Au2PbP2 (Cmcm): theory against experiment

Volume: measured: 20.64 Å³/atom (diffraction) | calculated: PET-MAD-S 1.6 (machine-learned potential) 21.15 Å³/atom; r2SCAN+rVV10 20.83 Å³/atom; MACE-MPA-0 (machine-learned potential) 21.72 Å³/atom; LDA 20.23 Å³/atom; GGA-PBEsol 20.63 Å³/atom; r²SCAN 21.15 Å³/atom; vdW-DF-cx 21.05 Å³/atom; GGA-PBE 21.67 Å³/atom; PET-OMAD-S (machine-learned potential) 20.63 Å³/atom; PET-OMat-S (machine-learned potential) 21.68 Å³/atom